{"formula": "monoclinic WMo4 (100)", "sg": "C2/m, no. 12", "case": "slab thickness = 6.5 Å", "xc": "DFT-PBE", "work function φ [eV]": 4.16}
{"formula": "rhombohedral CdSnAs2", "sg": "R-3m, no. 166", "case": "Ga atom occupying a Sn lattice site, 1 out of 7", "xc": "optB88-vdW", "remark": "doubtful: it includes the strain energy of another functional's geometry", "energy of substitution [eV]": 0.08}
{"formula": "trigonal GaAl2As3 (11-20)", "sg": "P3m1, no. 156", "case": "slab thickness = 8.0 Å", "xc": "optB88-vdW", "ionisation energy [eV]": 5.35}
{"formula": "tetragonal CuTi2S4", "sg": "I4_1/amd, no. 141", "case": "Al atom occupying a Cu lattice site, 1 out of 4", "xc": "DFT-PBE", "average DOS within approximately ±0.4 eV of the Fermi level [states/eV per atom]": 0.545}
{"formula": "monoclinic Mg4Zn2S3Te3", "sg": "Cm, no. 8", "xc": "DFT-PBEsol", "electron effective mass m* [m_e]": 0.21}
{"formula": "rhombohedral In2CS", "sg": "R3m, no. 160", "case": "neutral In vacancy (4-fold site), 28-atom simulation cell, with respect to the elemental phases", "xc": "SevenNet-l3i5 (machine-learned potential)", "E_f [eV]": 2.89}
{"formula": "rhombohedral NaLiNb2O6", "sg": "R3, no. 146", "case": "F atom occupying an O lattice site (site 2 of 2), dopant: F, 8.33%", "xc": "DFT-PBEsol", "computed largest spacing between adjacent energy levels near the Fermi level [eV]": 2.965, "computed gap between the highest occupied and lowest unoccupied levels [eV]": 0.105}
{"formula": "cubic AlIn3P4", "sg": "P-43m, no. 215", "xc": "DFT-r2SCAN", "B0 [GPa]": 74}
{"formula": "trigonal Rh3Si2", "sg": "P-3m1, no. 164", "xc": "PET-OMat-S (machine-learned potential)", "ΔEf [eV per atom]": -0.81}
{"formula": "heideite (FeTi2S4)", "measured": "a = 5.949, b = 3.418, c = 11.509 Å (monoclinic Cr3S4 type, I2/m setting, powder XRD, on the paper's own axes), density = 3.95 g/cm³ (heideite)", "xc": "DFT-PBE", "cell length a [angstrom]": 12.86, "b-axis lattice constant [angstrom]": 3.365, "lattice parameter c [angstrom]": 5.910, "density ρ [g/cm³]": 4.072, "average nearest-neighbor distance ⟨dNN⟩ [angstrom]": 2.388, "interaxial angle β in the conventional cell [°]": 116.8}
{"formula": "monoclinic Sn2Ge2SeS2Te", "sg": "Pm, no. 6", "xc": "B3PW91", "computed energy gap [eV]": 1.09}
{"formula": "Mg4SiGe3N8", "sg": "P1", "xc": "PET-MAD-S 1.6 (machine-learned potential)", "cell volume per atom [Å^3/atom]": 11.5}
{"formula": "half-Heusler ZrCoSb", "sg": "F-43m", "measured": "a = 6.068 Å (half-Heusler)", "xc": "DFT-PBE", "cell length a [angstrom]": 6.097, "density ρ [g/cm³]": 7.970, "average nearest-neighbor distance ⟨dNN⟩ [angstrom]": 2.640, "mean interatomic distance between antimony and its 4 nearest neighbouring atoms [angstrom]": 2.640}
{"formula": "tetragonal KHF2", "measured": "volume = 13.68 Å³/atom (diffraction)", "xc": "DFT-r2SCAN", "cell volume per atom [Å^3/atom]": 13.2}
{"formula": "rutile SnO2", "case": "neutral O vacancy, calculated in a cell of 24 atoms", "measured": "undoped SnO2 (P42/mnm): band gap = 3.6 eV (bulk)", "xc": "DFT-r2SCAN", "computed largest spacing between adjacent energy levels near the Fermi level [eV]": 1.494, "computed gap between the highest occupied and lowest unoccupied levels [eV]": 1.494}
{"formula": "hexagonal LuHf2Zr (11-20)", "sg": "P-6m2, no. 187", "case": "slab thickness = 4.8 Å", "xc": "DFT-PBEsol", "average nearest-neighbor distance ⟨dNN⟩ [angstrom]": 2.987, "geometric slab thickness excluding atomic radii [angstrom]": 3.416, "shortest interatomic distance [angstrom]": 2.894}